- MgCdSTe (#160), +1% equibiaxial strain in (11-20), other strain components zero: PBE0@PBE calculated band gap 2.05 eV
- InCu$_{7}$O$_{4}$ (#10), +1.5% (100) biaxial strain: DFT-r2SCAN calculated band gap 0.22 eV
- LN-type zinc metatitanate: PBE0 calculated band gap 5.20 eV; vs expt.: ZnTiO3 (R-3): band gap 3.1 eV
- VWC (#31), -0.8% uniaxial strain parallel to [100]: DFT-r2SCAN calculated band gap 0.00 eV
- HfZrGe2 (Cmmm), at 5 GPa: DFT (LDA) calculated band gap 0.00 eV
- LaAuAl (#194): DFT-PBE calculated band gap 0.00 eV
- RbZn2Al2 (I4/mmm), constrained to the KZn2Al2 lattice: DFT-PBEsol calculated band gap 0.00 eV
- SnSiO$_{4}$ (#65), [100], [010] shear strain component = +6.75%: HSE06@PBE calculated band gap 4.09 eV
- Au$_{2}$CuSn$_{3}$ (#164), -1% uniaxial strain parallel to [1-100]: DFT-PBE calculated band gap 0.00 eV
- BaYMn2O5 (P4/mmm), +2.4% uniaxial strain along [001], other dimensions held: BLYP (remark: not the ground state) calculated band gap 0.00 eV
- Lu$_{2}$GaAlO$_{6}$ (#146): DFT-PBE calculated band gap 3.95 eV
- InAlPAs (Pm): HSE06@PBE calculated band gap 1.69 eV
- ScInAl$_{2}$N$_{4}$ (#82), -2% (001) biaxial strain: DFT-PBEsol calculated band gap 2.53 eV
- Pb$_{4}$SnS$_{5}$ (#139), lattice fixed to that of Pb$_{4}$SnSe$_{5}$: DFT-HSE06 calculated band gap 0.71 eV; vs expt.: unstrained Pb0.8Sn0.2S (alloy, Pnma): band gap 1.22 eV (295 K, diffuse reflectance)
- K4AgAuP2 (C2/m), C2/m order with 33% unlike pairs: DFT-PBEsol calculated band gap 0.96 eV
- lead titanium oxide (PbTiO$_{3}$) (#38), -1% (001) biaxial strain: GW (G0W0@PBE) calculated band gap 3.96 eV
- Rb2NaBiF6 (P4/mmm), constrained to the Cs2NaBiF6 lattice: HSE06@PBE calculated band gap 4.52 eV
- TaVO$_{5}$ (#107): TPSS calculated band gap 0.22 eV
- GaB$_{5}$P$_{3}$As$_{3}$ (#156): WC calculated band gap 0.00 eV
- Ta$_{3}$NbTi$_{2}$C$_{6}$ (#5), at a pressure of 5 GPa: DFT-r2SCAN calculated band gap 0.00 eV
- ScInN$_{2}$ (#123), at a pressure of 3 GPa: GW (G0W0@LDA) calculated band gap 1.19 eV
- body-centered cubic titanium, at a pressure of 2 GPa: optB88-vdW calculated band gap 0.00 eV; vs expt.: Ti (β (bcc), Im-3m) at ambient pressure: band gap 0 eV (metallic, no gap)
- ScHO2 (Cmc21), at 6 GPa: DFT-HSE06 calculated band gap 6.26 eV
- Zn3S2Se (P3m1): DFT-HSE06 calculated band gap 2.78 eV